Calculated properties

Within DFT-HSE06, Ba3SrCo2O9 [P-3m1] is found to have a maximum atom-resolved spin moment of 1.924 Bohr magnetons.
Within optPBE-vdW, NpAl3 [Pm-3m] is found to have a maximum atom-resolved spin moment of 3.781 Bohr magnetons. As measured, it has an ordered moment of 1.2 μB (AuCu3 type, for Np, neutron diffraction or Mössbauer).
strontium manganese antimonide (SrMnSb$_{2}$) [P4/nmm] was studied in PBEsol+SOC, where its maximum atom-resolved spin moment equals 3.752 Bohr magnetons and its maximum magnitude of the site-projected orbital moment equals 0.043 Bohr magnetons. As measured, SrMnSb2 (orthorhombic Pnma) has an ordered moment of 4 μB (single crystal, for Mn, 80 K, single-crystal neutron diffraction).
Within DFT-PBEsol, chromium palladium aluminum sulfide (Cr$_{4}$PdAlS$_{8}$) [F$\bar{4}$3m] (moments at tetrahedral angles) is found to have a maximum atom-resolved spin moment of 2.601 Bohr magnetons and a magnetic energy difference ΔE vs. the FM-start calculation of 42.98 meV per Cr atom.
copper chromium oxide (CuCrO$_{2}$) [P6$_{3}$/mmc] (+1.5% equibiaxial strain in (0001), other strain components zero) was studied in DFT-HSE06, where its maximum atom-resolved spin moment equals 2.906 Bohr magnetons. Measurements on unstrained CuCrO2 (R-3m) find an ordered moment of 2.8 μB (single crystal, for Cr, 5 K, neutron diffraction).
Within HSE12s, manganese nitride (Mn$_{3}$N) [P6$_{3}$22] is found to have a maximum atom-resolved spin moment of 3.365 Bohr magnetons.
tungsten molybdenum vanadium telluride (W$_{2}$MoVTe$_{8}$) [P3m1] (+1.5% (0001) biaxial strain) was studied in r2SCANh, where its maximum atom-resolved spin moment equals 1.396 Bohr magnetons.
BaSrZrMnO6 [F-43m] (spins up-up-down) was studied in DFT-r2SCAN, where its maximum atom-resolved spin moment equals 2.487 Bohr magnetons and its ΔE vs. the calculation with initially parallel spins equals -16.16 meV per Mn atom.
Within DFT-PBEsol, rokühnite (H$_{4}$FeO$_{2}$Cl$_{2}$) (uniaxial [001] strain of +1.5%) is found to have a maximum atom-resolved spin moment of 3.538 Bohr magnetons and a tension-positive uniaxial stress of 0.520 GPa.
strontium titanium cobalt oxide (Sr$_{4}$TiCoO$_{8}$) [Cmmm] (at a pressure of 12 GPa) was studied in DFT-HSE06, where its maximum atom-resolved spin moment equals 0.973 Bohr magnetons.
Gd$_{2}$S$_{2}$Te [P$\bar{3}$m1] (same cell size and shape as Ac$_{2}$S$_{2}$Te) was studied in PBEsol+U+SOC, where its maximum atom-resolved spin moment equals 6.843 Bohr magnetons and its maximum magnitude of the site-projected orbital moment equals 0.007 Bohr magnetons.
barium cobalt vanadium oxide (Ba$_{3}$CoV$_{2}$O$_{9}$) [P$\bar{3}$m1] was studied in DFT-HSE06, where its maximum atom-resolved spin moment equals 2.717 Bohr magnetons.